DFT results

## ordered Al0.5Ga0.5Se, 2D sheet
PBE0@PBE results
calculated band gap: 3.56 eV

## YNbO4 (space group P2/c), (001) surface, 10.5 Å film
GGA-PBEsol results
calculated band gap: 3.56 eV
experimental value: bulk YNbO4 (monoclinic fergusonite, C2/c): band gap = 4.55 eV (powder, UV-vis diffuse reflectance)

## tetragonal WCu (space group P4/mmm)
PW91 results
calculated band gap: 0.00 eV

## rhombohedral ordered In0.5Al0.5N (space group R3m)
HSE06+D4 results
calculated band gap: 1.94 eV
experimental value: In0.5Al0.5N (alloy, wurtzite, P63mc): optical gap = 2.56 eV (film, sputtered on sapphire, degenerate n-type 10^20-10^21 cm-3, Burstein-Moss shifted)

## monoclinic MoSSe (space group C2/m), 2D sheet, 2-layer stack
r2SCAN+rVV10 results
calculated band gap: 1.23 eV
experimental value: MoSSe (P3m1): band gap = 1.96 eV (film, 1 layer, 13 K, scanning tunnelling spectroscopy)

## tetragonal AgCuO (space group P4322), (100) facet, 8.8 Å slab
optB88-vdW results
calculated band gap: 0.00 eV

## MoSeTe (space group P63mc), sheet, 3 layers
HSE06@PBE results
remark: doubtful: the step to a band edge, which was taken from another method's bands, may not hold here
calculated band gap: 0.68 eV

## cubic Mg2OsH6 (space group Fm-3m), (111) facet, 11.5 Å slab
HSE06@PBE results
calculated band gap: 4.56 eV